{"formula": "AsN₆Sb", "sg": "R3, No. 146", "xc": "DFT (PBEsol)", "remark": "without LO-TO splitting", "highest phonon wavenumber at q = 0 (without LO–TO splitting) [cm⁻¹]": 906}
{"formula": "L12 TiAl3", "sg": "Pm-3m", "xc": "SevenNet-l3i5 (machine-learned potential)", "V/N [Å^3/atom]": 15.7}
{"formula": "AlNb", "sg": "P2₁/m, No. 11", "xc": "DFT (PBEsol)", "near-Fermi-level density of states (DOS, window half-width ≈ 0.2 eV) [states/eV per atom]": 0.576, "avg. Fermi velocity v_F [10⁵ m/s]": 3.888, "Drude plasma energy ħω_p averaged over directions [eV]": 4.308, "direction-averaged resistivity scaling figure of merit (ρ_0λ) [10⁻¹⁶ Ω m²]": 12.74}
{"formula": "Ba₃Ca", "sg": "Pmm2, No. 25", "xc": "HSE06 hybrid DFT", "remark": "doubtful", "avg. Fermi velocity v_F [10⁵ m/s]": 1.999}
{"formula": "O₁₂Se₃Te", "sg": "P2, No. 3", "xc": "DFT (PBEsol)", "remark": "doubtful", "low-frequency dielectric constant": 14.1}
{"formula": "NiSiSr", "sg": "P4/nmm, No. 129", "xc": "rev-vdW-DF2", "near-Fermi-level density of states (DOS, window half-width ≈ 0.2 eV) [states/eV per atom]": 0.625}
{"formula": "AlBrS", "sg": "C2/m, No. 12", "xc": "AFQMC", "cohesive energy [eV/atom]": 3.975}
{"formula": "AgCu2AsTe4", "sg": "I-42m", "xc": "DFT-LDA", "near-Fermi-level density of states (DOS, window half-width ≈ 0.2 eV) [states/eV per atom]": 0.295}
{"formula": "CdTe₃Zn₂", "sg": "Cc, No. 9", "case": "biaxially strained by -1.5% in the (001) plane", "xc": "HSE06 hybrid DFT", "calculated direct band gap [eV]": 1.986}
{"formula": "rhombohedral BaTiO3", "sg": "R3m", "case": "+2.4% biaxial strain in the (0001) plane, other dimensions held", "xc": "DFT-LDA", "calculated bandgap [eV]": 2.57, "expt.": "BaTiO3 (perovskite): band gap 3.2 eV (approximate, undoped)"}
{"formula": "alpha-Bi₂O₅Se", "case": "-0.8% uniaxial deformation along [001]", "xc": "r2SCAN+D3(BJ)", "unit-cell parameter a [Å]": 11.39, "length of lattice vector b [Å]": 16.31, "length of lattice vector c [Å]": 5.436, "crystal density [g/cm3]": 7.593, "average nearest-neighbor distance [Å]": 1.928, "shortest Bi nearest-neighbour distance [Å]": 2.056, "expt.": "Bi2O5Se (Aem2): a = 11.425, b = 16.244, c = 5.487 Å (293 K, diffraction, on the paper's own axes)"}
{"formula": "Ga₅P₄Sb", "sg": "Imm2, No. 44", "xc": "DFT (PBEsol)", "polycrystalline longitudinal sound velocity [km/s]": 5.514, "isotropic aggregate V_S [km/s]": 3.216, "Θ_D (elastic) [K]": 381.6}
{"formula": "Al₃As₂Sb", "sg": "Imm2, No. 44", "case": "biaxially strained by +1.5% in the (010) plane", "xc": "HSE06 hybrid DFT", "calculated direct band gap [eV]": 1.816}
{"formula": "ScAl2N3", "sg": "I-4m2", "case": "-1.5% uniaxial strain along [100]", "xc": "PET-OMat-S (machine-learned potential)", "strain-induced change in total energy [meV per atom]": 2.132, "uniaxial stress (+ tensile, − compressive) [GPa]": -3.829}
{"formula": "Al₄Cl₄S₃Se", "sg": "P1, No. 1", "xc": "HSE06+D3", "crystal density [g/cm3]": 2.265, "average nearest-neighbor distance [Å]": 2.166, "unit-cell parameter a [Å]": 7.277, "length of lattice vector b [Å]": 7.524, "length of lattice vector c [Å]": 7.365, "average distance between S and its 3 nearest neighbours [Å]": 2.297}
{"formula": "NbPt2Se4Te2", "sg": "C2/m", "case": "on the lattice of VPt2Se4Te2", "xc": "HSE06 hybrid DFT", "near-Fermi-level density of states (DOS, window half-width ≈ 0.2 eV) [states/eV per atom]": 0.681}
{"formula": "NbNi₂", "sg": "Immm, No. 71", "xc": "GAM", "V/N [Å^3/atom]": 13.2}
{"formula": "Ni₂RuTi", "sg": "P4/mmm, No. 123", "xc": "MACE-MPA-0 (machine-learned potential)", "bulk modulus K [GPa]": 191}
{"formula": "CoO₁₂Y₆", "sg": "R3̄, No. 148", "xc": "DFT (PBEsol)", "bulk modulus K [GPa]": 153}
{"formula": "Ge3S5Se", "sg": "Cm", "xc": "rVV10", "V/N [Å^3/atom]": 21.0}
{"formula": "As₃Ga₂In₂P", "sg": "R3m, No. 160", "xc": "DFT (PBEsol)", "V/N [Å^3/atom]": 24.7}
{"formula": "AlBInSb₃", "sg": "Pmn2₁, No. 31", "xc": "r2SCAN meta-GGA", "crystal density [g/cm3]": 5.315, "average nearest-neighbor distance [Å]": 2.490, "unit-cell parameter a [Å]": 4.207, "length of lattice vector b [Å]": 12.90, "length of lattice vector c [Å]": 5.962, "mean first-shell distance at the Sb site [Å]": 2.533}
{"formula": "In₂O₃", "sg": "Pbcn, No. 60", "case": "biaxially strained by -1.5% in the (010) plane", "xc": "HSE06 hybrid DFT", "remark": "without LO-TO splitting", "highest phonon wavenumber at q = 0 (without LO–TO splitting) [cm⁻¹]": 644, "expt.": "unstrained In2O3 (cubic bixbyite, Ia-3): highest zone-centre phonon 628 cm⁻¹ (powder, 300 K, Raman scattering)"}
{"formula": "Be₄NaP₃", "sg": "R3̄m, No. 166", "xc": "HSE06 hybrid DFT", "calculated direct band gap [eV]": 2.817}
{"formula": "Ti4WRu", "sg": "P4/mmm", "xc": "TPSS", "formation energy from the elements [eV/atom]": -0.21}
{"formula": "CaLa2SnN", "sg": "P4/mmm", "xc": "DFT (PBEsol)", "frequency of the lowest Γ-point optical mode (negative values denote imaginary frequencies) [cm⁻¹]": 86.31}
{"formula": "B2 LuZn", "xc": "HSE06 hybrid DFT", "V/N [Å^3/atom]": 21.6, "expt.": "volume 21.27 Å³/atom (diffraction)"}
{"formula": "HRb", "sg": "R3m, No. 160", "xc": "WC", "calculated direct band gap [eV]": 2.865, "expt.": "HRb (Fm-3m): band gap 4.91 eV (powder, optical transmission)"}
{"formula": "Br₂I₄MgTh", "sg": "C2/m, No. 12", "xc": "r2SCAN+D3(BJ)", "V/N [Å^3/atom]": 40.6}
{"formula": "Cd₃PbSe₄", "sg": "I4̄2m, No. 121", "xc": "MS1", "m_h* (harmonic average over directions) [mₑ]": 0.889}
{"formula": "GaLa₄Mg₃", "sg": "R3̄m, No. 166", "case": "-1.5% uniaxial deformation along [11̄00]", "xc": "DFT (PBEsol)", "frequency of the lowest Γ-point optical mode (negative values denote imaginary frequencies) [cm⁻¹]": 65.50}
{"formula": "AlCaZn", "sg": "P4/nmm, No. 129", "xc": "DFT (PBEsol)", "V/N [Å^3/atom]": 22.0}